Simulation summary

Compound; Symmetry; Theory; Result; expt.
CeOs₄P₁₂; Im3̄; r2SCAN+rVV10, corrected for spin-orbit coupling; theoretical band gap 0.16 eV; optical gap 0.3 eV (filled skutterudite, optical)
celestine (SrSO₄); -; r2SCAN; static dielectric constant 15.5; static permittivity 11.5
zincospiroffite (Zn₂Te₃O₈); -; r2SCAN+D3; "lattice constant a 12.596 Å; lattice constant b 5.164 Å; lattice constant c 11.717 Å; cell angle β 99.55 degrees"; a = 12.681, b = 5.2, c = 11.786 Å (single crystal, single-crystal X-ray diffraction, on the paper's own axes)
La2Ti2O7; P21; PBEsol; formation energy -3.42 eV per atom; -
B1 CrN; -; BEEF-vdW; spin moment of Cr 2.19 μB; ordered moment 2.4 μB (for Cr, in the orthorhombic phase below the Néel point, by neutron diffraction)
LaCoGe₃; I4mm; vdW-DF-cx; "longitudinal speed of sound 4.95 km/s; transverse speed of sound 2.81 km/s; Debye temperature 353 K"; -
AuTeI; P21/c; revPBE+D3; "lattice constant a 6.764 Å; lattice constant b 7.348 Å; lattice constant c 7.483 Å; cell angle β 104.90 degrees"; a = 7.313, b = 7.624, c = 7.255 Å (crystal structure determination, on the paper's own axes)
orthorhombic AgNbO₃; Pbcm; revPBE; theoretical band gap 2.20 eV; band gap 2.8 eV (polycrystal, UV-vis absorption)
CuSO4·5H2O; P-1; r2SCAN+rVV10; formation energy -1.14 eV per atom; formation enthalpy -2279.7 kJ/mol for CuSO4(H2O)5
scacchite (MnCl₂); R3̄m; r2SCAN; volume 23.8 Å³ per atom; -
Tl₂Hg₃Te₄; C2/c; r2SCAN-L; formation energy -0.24 eV per atom; -
rock salt NdN; -; RPBE; lattice constant a 5.203 Å; a = 5.14 Å (NaCl type)